With DFT (PBEsol), we obtain for Pb (space group Fm-3m) a mean atomic volume of 30 Å³/atom. Experiment gives it a volume of 30.32 Å³/atom (diffraction).